{"compound": "scandium oxysulfide", "space_group": "I4/mmm", "method": "DFT (r2SCAN)", "average volume per atom [Å^3/atom]": 14.1, "lab value": "Sc2O2S (P63/mmc): volume = 13.43 Å³/atom (diffraction)"}
{"compound": "Hf2ZrTiSe8", "space_group": "I-4", "method": "SevenNet-l3i5 (machine-learned potential)", "average volume per atom [Å^3/atom]": 23.9}
{"compound": "rhombohedral perovskite AlLaO3", "method": "DFT (PBEsol)", "average volume per atom [Å^3/atom]": 10.8, "lab value": "volume = 10.85 Å³/atom (diffraction)"}
{"compound": "BaSrZr2O6", "space_group": "Cmmm", "method": "WC", "average volume per atom [Å^3/atom]": 14.3}
{"compound": "Co3NiSi8 (cobalt nickel silicide)", "space_group": "Cmmm", "system": "under 5 GPa", "method": "DFT (PBE)", "average volume per atom [Å^3/atom]": 12.7}
{"compound": "Ta6MnCoC8", "space_group": "C2/m", "system": "+1% biaxial strain in the (100) plane", "method": "DFT (PBEsol)", "average volume per atom [Å^3/atom]": 10.2}
{"compound": "TlNiSb2 (thallium nickel antimonide)", "space_group": "P-4m2", "method": "SevenNet-l3i5 (machine-learned potential)", "average volume per atom [Å^3/atom]": 29.1}
{"compound": "ScInGa2O6 (scandium indium gallium oxide)", "space_group": "P-3m1", "method": "DFT (PBE)", "average volume per atom [Å^3/atom]": 11.8}
{"compound": "Cs2AuTlI6 (cesium gold thallium iodide)", "space_group": "P4/mmm", "system": "under 8 GPa", "method": "DFT (r2SCAN)", "average volume per atom [Å^3/atom]": 34.8}
{"compound": "HfZrSiO6", "space_group": "P3m1", "method": "MACE-MPA-0 (machine-learned potential)", "average volume per atom [Å^3/atom]": 10.1}
{"compound": "Ge2PbC3", "space_group": "P3m1", "system": "-0.75% uniaxial deformation along [0001]", "method": "MACE-MPA-0 (machine-learned potential)", "remark": "doubtful: it relaxed to a cell whose proportions differ from the given one's by over 8%", "average volume per atom [Å^3/atom]": 14.8}
{"compound": "WN", "space_group": "P63mc", "method": "PET-OMat-S (machine-learned potential)", "average volume per atom [Å^3/atom]": 11.9, "lab value": "WN (P-6m2): volume = 10.23 Å³/atom (diffraction)"}
{"compound": "Be2SeS", "space_group": "P-4m2", "method": "PBEsol+D3(BJ)", "average volume per atom [Å^3/atom]": 14.9}
{"compound": "Ba3HfTi2O9", "space_group": "Pmm2", "method": "SevenNet-0+D3(BJ) (machine-learned potential)", "average volume per atom [Å^3/atom]": 13.7}
{"compound": "CoNi3Si4", "space_group": "R3", "system": "-1% uniaxial strain along [0001]", "method": "DFT (PBEsol)", "average volume per atom [Å^3/atom]": 10.9}
{"compound": "Al-Cu compound AlCu", "space_group": "Pm-3m", "system": "under 4 GPa", "method": "AM05", "average volume per atom [Å^3/atom]": 12.6, "lab value": "AlCu (C2/m) at ambient pressure: volume = 14.03 Å³/atom (diffraction)"}
{"compound": "LuPb2AsO6", "space_group": "P4/mmm", "method": "DFT (r2SCAN)", "average volume per atom [Å^3/atom]": 13.5}
{"compound": "Al2AsSb", "space_group": "P3m1", "system": "+2% uniaxial deformation along [0001]", "method": "PBE+D3(BJ)", "average volume per atom [Å^3/atom]": 26.1}
{"compound": "Hf3VO8 (hafnium vanadium oxide)", "space_group": "Amm2", "method": "PET-OMat-S (machine-learned potential)", "average volume per atom [Å^3/atom]": 10.9}
{"compound": "Cu3PS4", "space_group": "Pm", "method": "DFT (PBEsol)", "average volume per atom [Å^3/atom]": 17.0, "lab value": "Cu3PS4 (Pmn21): volume = 17.52 Å³/atom (diffraction)"}
{"compound": "Hf-Ti compound HfTi3", "space_group": "P4/mmm", "method": "DFT (PBE)", "average volume per atom [Å^3/atom]": 18.7}
{"compound": "BaTaO3 (barium tantalum oxide)", "space_group": "Pm-3m", "method": "DFT (PBE)", "average volume per atom [Å^3/atom]": 13.9}
{"compound": "AgCu2N (silver copper nitride)", "space_group": "P4/mmm", "method": "PBE+D3(BJ)", "average volume per atom [Å^3/atom]": 15.5}
{"compound": "YGa2AlAs4 (yttrium gallium aluminum arsenide)", "space_group": "Pm", "method": "DFT (PBEsol)", "average volume per atom [Å^3/atom]": 25.3}
{"compound": "hexagonal lanthanum oxide", "system": "(0001) biaxial strain, ε = -0.5%", "method": "SevenNet-0 (machine-learned potential)", "average volume per atom [Å^3/atom]": 16.6, "lab value": "unstrained La2O3 (Ia-3): volume = 18.62 Å³/atom (diffraction)"}
{"compound": "Mn2SiTeO7", "space_group": "Cm", "system": "(001) biaxial strain, ε = -0.8%", "method": "DFT (PBEsol)", "average volume per atom [Å^3/atom]": 11.7}
{"compound": "OsSb2", "space_group": "Pnnm", "system": "-2% uniaxial strain along [100]", "method": "DFT (r2SCAN)", "average volume per atom [Å^3/atom]": 21.5, "lab value": "unstrained OsSb2 (Pnnm): volume = 21.26 Å³/atom (diffraction)"}
{"compound": "CuAu-ordered InGaSb2", "method": "DFT (PBEsol)", "average volume per atom [Å^3/atom]": 31.6}
{"compound": "Ni2NBr", "space_group": "P3m1", "method": "PET-MAD-S 1.6 (machine-learned potential)", "average volume per atom [Å^3/atom]": 14.5}
{"compound": "Tl2MnCoBr6", "space_group": "P-3m1", "system": "+1.5% biaxial strain in the (0001) plane", "method": "PET-OMat-S (machine-learned potential)", "average volume per atom [Å^3/atom]": 31.5}
{"compound": "YAlGa2N4 (yttrium aluminum gallium nitride)", "space_group": "R3m", "method": "PET-MAD-S 1.6 (machine-learned potential)", "average volume per atom [Å^3/atom]": 10.4}
{"compound": "W3MoSe8", "space_group": "P-6m2", "system": "at 8 GPa", "method": "PBE+D3(BJ)", "average volume per atom [Å^3/atom]": 17.9}